First-principles data

When TaVWRu in P4mm (uniaxial [110] strain of -4.5%) is calculated with PBEsol, the volume is 14.7 Å³ per atom.
When ScAl2N3 in I-4m2 (uniaxial [001] strain of +2%) is calculated with SevenNet-0 (machine-learned potential), the volume is 11.9 Å³ per atom.
We ran LDA on CdAl4O7 in C2/c and found that its volume is 11.9 Å³ per atom.
We ran PET-MAD-S 1.6 (machine-learned potential) on Pb4Se2STe in Cm (+1% uniaxial strain along [001]) and found that its volume is 30.3 Å³ per atom.
We ran r²SCAN on ZnY2Sc in P4/mmm and found that its volume is 26.1 Å³ per atom.
When CdHg5Se2Te4 in Cm (1 GPa) is calculated with r2SCAN+D3(BJ), the volume is 32.1 Å³ per atom.
When TaNb2AlB8 in P6/mmm is calculated with AM05, the volume is 9.0 Å³ per atom.
When ordered Mg0.2Zn0.8Se in I-4m2 (under biaxial strain of -3% in the (001) plane) is calculated with PBEsol, the volume is 22.5 Å³ per atom.
When CaPdCuGa2 in I-4m2 is calculated with PET-OMat-S (machine-learned potential), the volume is 19.1 Å³ per atom.
We ran LDA on ordered Sc0.25Ga0.5Al0.25N in I-4 and found that its volume is 11.6 Å³ per atom.
We ran PBEsol on TaNiSi in F-43m (under biaxial strain of +1% in the (001) plane) and found that its volume is 14.9 Å³ per atom.
We ran LDA on ZnSiN2 in I-42d and found that its volume is 10.0 Å³ per atom.
We ran r²SCAN on Mg2PbGeP2As2 in C2 and found that its volume is 25.5 Å³ per atom.
We ran PBEsol on ZnAl2SiN4 in I-42m and found that its volume is 10.3 Å³ per atom.
We ran HSE06 on ordered LiSr0.5Ca0.5Sb in P-3m1 and found that its volume is 26.2 Å³ per atom.
When Ni3Sn in I4/mmm (under biaxial strain of -3% in the (110) plane) is calculated with r²SCAN, the volume is 12.3 Å³ per atom. As measured, unstrained Ni3Sn (Fm-3m) has a volume of 13.37 Å³/atom (diffraction).
When Li5Cl4F in R-3m is calculated with HSE06, the volume is 15.0 Å³ per atom.
We ran LDA on AlSbO4 in P3121 and found that its volume is 14.2 Å³ per atom.
When MoTi5C4Si2 in P3m1 is calculated with PBEsol, the volume is 11.7 Å³ per atom.
When K2NiF4-type Ba2SnO4 is calculated with r²SCAN, the volume is 16.5 Å³ per atom. As measured, it has a volume of 16.17 Å³/atom (diffraction).
When Sc2InN3 in Immm (at 5 GPa) is calculated with r²SCAN, the volume is 11.6 Å³ per atom.
When CoPtBr6 in R-3 is calculated with HSE06, the volume is 25.7 Å³ per atom.
We ran r2SCAN+D3(BJ)-ATM on Sc2ZrGaO in P4/mmm and found that its volume is 16.4 Å³ per atom.
We ran SevenNet-0 (machine-learned potential) on Hf3NbN3 in R3m and found that its volume is 13.2 Å³ per atom.
We ran LDA on BeTe in Cmc21 and found that its volume is 21.4 Å³ per atom.
When ZnGePAs in R3m (at 1 GPa) is calculated with HSE06, the volume is 21.3 Å³ per atom.
We ran r²SCAN on ordered Rb0.5Li0.5GaS2 in I-4 (under biaxial strain of +1% in the (100) plane) and found that its volume is 24.1 Å³ per atom.
When MgBr2 in R-3m is calculated with r2SCAN+rVV10, the volume is 26.4 Å³ per atom.
We ran HSE06 on Ga2AlN2As in P3m1 (2 GPa) and found that its volume is 14.1 Å³ per atom.
When In5GaP6 in P31m is calculated with r²SCAN, the volume is 24.8 Å³ per atom.
We ran PBEsol on LiNbO3-type MgTiO3 (uniaxial [0001] strain of -0.5%) and found that its volume is 10.1 Å³ per atom. Experimentally, unstrained MgTiO3 (R-3) has a volume of 10.25 Å³/atom (diffraction).
When SrAu5 in P6/mmm is calculated with LDA, the volume is 20.2 Å³ per atom. Experiment gives it a volume of 21.10 Å³/atom (diffraction).